1. orthorhombic K2V2Br5Cl (space group Amm2): r²SCAN+rVV10 (remark: not the ground state; doubtful) hole eff. mass (directional harmonic avg.) 2.625 m0
2. Cs2Ge2O3 (space group R-3m): MACE-MPA-0 (machine-learned potential) compression modulus 24 GPa
3. rhombohedral thallium tin triiodide (space group R-3): rVV10 compression modulus 17 GPa
4. tetragonal Pb6HgTe7 (space group I4/mmm): GFN1-xTB (tight binding) average volume per atom 30 Å³ per atom
5. TiNb5Sb2 (space group P-4m2): HSE mean density of states in a window of roughly ±0.2 eV centred on EF 0.726 states/eV per atom
6. trigonal La2YO3 (space group P-3m1): GGA-PBEsol formation energy from the elements -3.0 eV per atom
7. orthorhombic ordered HgS0.4Te0.6 (space group Imm2): r²SCAN formation energy from the elements -0.2 eV per atom
8. cubic HfAuNiZn (space group F-43m): GGA-PBEsol compression modulus 162 GPa
9. rhombohedral MoV2C2 (space group R-3m), in the unit cell of TiV2C2: r²SCAN mean density of states in a window of roughly ±0.2 eV centred on EF 0.713 states/eV per atom, isotropically averaged Drude plasma energy 5.699 eV, intraband plasma frequency ωp (E ∥ ab) 5.564 eV, bare c-axis plasma frequency ωp,c 5.960 eV, directionally averaged resistivity–mean free path product 6.490 10⁻¹⁶ Ω m², basal-plane ρλ 6.711 10⁻¹⁶ Ω m²
10. monoclinic Pt3TeS2Se3 (space group Cm): GGA-PBEsol mean density of states in a window of roughly ±0.4 eV centred on EF 0.234 states/eV per atom
11. cubic Mn3CdN (space group Pm-3m): GGA-PBEsol (remark: not the ground state) average volume per atom 11 Å³ per atom
12. hexagonal BaAgBi (space group P6_3/mmc): HSE (remark: without LO-TO splitting) highest phonon wavenumber at q = 0 (without LO–TO splitting) 123 cm-1
13. tetragonal AuSbSn (space group P4/nmm): GGA-PBEsol mean density of states in a window of roughly ±0.2 eV centred on EF 0.410 states/eV per atom, isotropically averaged Drude plasma energy 6.927 eV, intraband plasma frequency ωp (E ∥ ab) 7.414 eV, bare c-axis plasma frequency ωp,c 5.832 eV, directionally averaged resistivity–mean free path product 10.53 10⁻¹⁶ Ω m², basal-plane ρλ 9.489 10⁻¹⁶ Ω m²
14. orthorhombic CN (space group Pnnm), -0.5% isotropic strain within the (010) plane: r²SCAN min. optical phonon freq. at Γ (imag. as negative) 307.2 cm-1, Tr(κL)/3 at 300 K 491.8 W m⁻¹ K⁻¹, orientation-averaged phonon thermal conductivity at 300 K for isotopically pure material 502.1 W m⁻¹ K⁻¹
15. half-Heusler YNiSb: r²SCAN average volume per atom 21 Å³ per atom [experiment: volume 20.96 Å³/atom (diffraction)]
16. tetragonal Ag2AsPN4 (space group I-4): vdW-DF3-opt1 average volume per atom 12 Å³ per atom
17. tetragonal Ca3In2O6 (space group I4/mmm), under an applied pressure of 6 GPa: DFT-LDA computed direct gap Eg,dir 1.993 eV
18. cubic ordered LiCl0.75Br0.25 (space group Pm-3m), +1.2% isotropic strain within the (001) plane: r²SCAN min. optical phonon freq. at Γ (imag. as negative) 90.47 cm-1
19. orthorhombic ordered AlP0.5As0.5 (space group Pmc2_1), [100] axis strained uniaxially by +1.5%: r²SCAN energy relative to the unstrained structure 1.911 meV/atom, uniaxial tensile stress (negative in compression) 1.877 GPa
20. orthorhombic B3AlP3As (space group Amm2), under an applied pressure of 1.5 GPa: r²SCAN lattice parameter along the a axis 3.377 Å, b-axis lattice constant 6.902 Å, c 9.776 Å, D_calc 3.312 g/cm3, average nearest-neighbor distance 2.062 Å
21. 6H-SiC (space group P63mc), +2.4% biaxial strain in the (0001) plane: PET-OMat-S (machine-learned potential) Tr(κL)/3 at 300 K 222.8 W m⁻¹ K⁻¹, phonon thermal conductivity perpendicular to the c-axis at 300 K 247.3 W m⁻¹ K⁻¹, κL,c(300 K) 173.9 W m⁻¹ K⁻¹, orientation-averaged phonon thermal conductivity at 300 K for isotopically pure material 243.6 W m⁻¹ K⁻¹ [experiment: unstrained SiC (6H, P63mc): thermal conductivity 4.9 W/(cm K) (298 K), thermal conductivity 490 W/(m K) (single crystal, in the basal plane, 300 K, high purity), thermal conductivity 273 W/(m K) (single crystal, along c, 300 K, semi-insulating)]
22. KNa4CuO2Se (space group P4/mmm): MACE-MPA-0 (machine-learned potential) average volume per atom 22 Å³ per atom
23. tetragonal TiRu4Al3 (space group P4/mmm): r²SCAN mean density of states in a window of roughly ±0.2 eV centred on EF 0.674 states/eV per atom
24. Ta2ZrMoP4 (space group P3m1): GGA-PBEsol min. optical phonon freq. at Γ (imag. as negative) 106.6 cm-1